Compound; Symmetry; System; Method; Remark; Result; experiment
monoclinic TaBiBa2O6; C2/m; Ge(Ta) defect, 1 in 4; r2SCAN+rVV10; doubtful: it includes the strain energy of another functional's geometry; energy of substitution 6.28 eV; -
trigonal Zn8S5Te3; P3m1; Cd(Zn) defect (site 6 of 8), 1 in 32; HSE06; -; "a 4.043 angstrom; c-axis lattice parameter 26.44 angstrom; mean distance between the dopant and its 4 nearest neighbours 2.549 angstrom; relative variation of the volume per atom 0.746 %"; -
hexagonal SnNiMg14; P-6m2; C(i) (q = 0) defect, 32-atom cell, from the pure elements; HSE06; doubtful: it includes the strain energy of another functional's geometry; formation energy 1.01 eV; -
LaCo2; P6/mmm; -; CHGNet 0.3.0 (machine-learned potential); -; mean atomic volume 18.7 Å3/atom; -
monoclinic ZnInLaTe3; P21/m; -; HSE06; -; "a 9.754 angstrom; lattice parameter b 4.479 angstrom; c-axis lattice parameter 10.21 angstrom; crystallographic density Dx 5.383 g/cm^3; average nearest-neighbor distance ⟨dNN⟩ 2.970 angstrom; lattice angle β of the conventional cell 104.0 deg"; -
rhombohedral W4TaS9Te; R3m; V(W) (q = 0) defect (site 1 of 4), 45-atom cell; r2SCAN+rVV10; -; "average nearest-neighbor outward relaxation at the defect site 0.041 angstrom; maximum host-atom displacement 0.340 angstrom"; -
monoclinic mercury(II) selenide (HgSe); Cm; -; r2SCAN; -; mean atomic volume 29.7 Å3/atom; HgSe (F-43m): volume = 28.15 Å³/atom (diffraction)
tetragonal Cr7V; I4/mmm; (100) surface plane, 10.0 Å film; PET-OMat-S (machine-learned potential); -; E_surf 3.17 J m⁻²; -
monoclinic Mo2V; C2/m; -; PET-MAD-S 1.6 (machine-learned potential); without LO-TO splitting; highest-frequency Γ mode without LO–TO splitting 259 cm^-1; -
HgZnSeTe; R3m; In substituting for Hg (next to 3 Se and 1 Te), 1 in 8; r2SCAN; -; calculated energy gap between occupied and unoccupied states 0.000 eV; -
orthorhombic Al6Co5Ir; Cmmm; (010) surface plane, 18.2 Å film; r2SCAN; -; DOS within ~0.2 eV of EF 0.420 states/eV per atom; -
rhombohedral Al8Zr3Y; R3m; V(Zr) (q = 0) defect (next to 12 Al, 3 Y and 1 Zr), 36-atom cell, from the pure elements; r2SCAN; -; formation energy 1.87 eV; -